Computed values

Within GGA-PBE, ZrTaN (P4/nmm) is found to have a density of states within about 0.2 eV of the Fermi energy of 0.672 states/eV per atom.
Within PBE+D3(BJ), ReMo₃S₅Se₃ (P3m1) (+1.6% biaxial strain in the (0001) plane) (remark: doubtful) is found to have a density of states within about 0.4 eV of the Fermi energy of 0.245 states/eV per atom and a spin polarisation of the electronic states near the Fermi level of 15.46 %.
Within PET-MAD-S 1.6 (machine-learned potential), ordered In₀.₆Ga₀.₄P (I4̄m2) (-2.4% uniaxial strain along [100]) is found to have an elastic strain energy of 4.461 meV per atom and a σ_uniaxial (tensile > 0) of -2.565 GPa.
macedonite (TiPbO₃) (-1.5% biaxial strain in the (001) plane) was studied in SCAN (remark: doubtful: the cell isn't fully relaxed), where its elastic strain energy equals 0.340 meV per atom and its mean in-plane stress σ∥ (positive = tensile) equals -1.169 GPa.
SnIn₂Cd₃O₈ (Cm) (-0.8% biaxial strain in the (010) plane) was studied in PBE+D3 (remark: doubtful: so small a gap may close between the k-points), where its calculated energy band gap equals 0.04 eV.
B2 AlNi (Pm3̄m) (at 4 GPa) was studied in MACE-MPA-0 (machine-learned potential), where its cell volume per atom equals 11.7 Å³ per atom. As measured, AlNi (Pm-3m) at ambient pressure has a volume of 11.96 Å³/atom (diffraction).
Within GGA-PBEsol, Chevrel-phase SnMo₆S₈ (-0.8% biaxial strain in the (10-10) plane) (remark: doubtful) is found to have a density of states within about 0.4 eV of the Fermi energy of 0.471 states/eV per atom.
Within r²SCAN, a sheet of ReSSe (remark: doubtful) is found to have a workfunction of 4.13 eV.
Within PBE+D3(BJ), VSeTe (P6̄m2) (P-6m2 order with 30% unlike pairs) is found to have a cell volume per atom of 21.3 Å³ per atom.
ordered In₀.₂Ga₀.₄Al₀.₄P (R3m) (+3% biaxial strain in the (11-20) plane) was studied in RPBE, where its CBM effective mass equals 0.12 m_0.
Al₃GaIn₂P₆ (Cm) was studied in PW91, where its hole effective mass (harmonic mean over directions) equals 0.265 m_0.
Within r²SCAN+rVV10, NiCoMo₂P₂ (P6̄2m) (+1% biaxial strain in the (0001) plane) is found to have a density of states within about 0.4 eV of the Fermi energy of 0.616 states/eV per atom.